Calculated properties

rev-vdW-DF2 run on BiInS3 in R3m finished: calculated Eg (direct) = 1.21 eV; vs experiment: BiInS3 (Pnma): band gap 1.3 eV (film, 500 nm, optical absorption)
r2SCAN+rVV10 run on ordered Cs0.5Rb0.5Au in R-3m finished: volume per atom = 42.6 Å3/atom